Computed values

Task: estimate the LAK result for hexagonal zinc telluride (P6₄22) (+1.5% uniaxial strain along [0001]).
Answer: V/N 28 Å³/atom
Measurements on unstrained ZnTe (F-43m) find a volume of 28.22 Å³/atom (diffraction).

Task: estimate the PBEsol result for Hf8Rh2AgAu (I4/mmm).
Answer: V/N 19 Å³/atom

Task: estimate the PBEsol result for TaRhFe (P63/mmc).
Answer: V/N 14 Å³/atom

Task: estimate the PET-OMAD-S (machine-learned potential) result for tetragonal In₂Ga₂AlAs₅ (I4̄m2).
Answer: V/N 25 Å³/atom

Q: What does SevenNet-0 (machine-learned potential) give for Ir3Au (R-3m) (+2% biaxial strain in the (0001) plane)?
A: The V/N is 16 Å³/atom.

Task: estimate the r2SCAN+D3(BJ) result for trigonal InGaSTe (P3̄m1).
Answer: V/N 28 Å³/atom

Q: What does AM05 give for YAlV2O8 (I-4)?
A: The V/N is 10 Å³/atom.

Task: estimate the r2SCAN result for monoclinic Ni₄Ag (C2/m).
Answer: V/N 12 Å³/atom